{"compound": "Pd₂ZrGa", "space_group": "No. 225", "method": "DFT (PBEsol)", "volume [Å³/atom]": 16}
{"compound": "Cs₂AgVS₄", "space_group": "No. 70", "method": "DFT-LDA", "volume [Å³/atom]": 28, "measured": "volume = 30.87 Å³/atom (diffraction)"}
{"compound": "BeAl₂O₄", "space_group": "No. 62", "method": "SCAN", "volume [Å³/atom]": 8, "measured": "volume = 8.14 Å³/atom (diffraction)"}
{"compound": "Ba2InSbSe5", "space_group": "Cmc21", "method": "DFT (PBEsol)", "volume [Å³/atom]": 29, "measured": "volume = 29.56 Å³/atom (153 K, diffraction)"}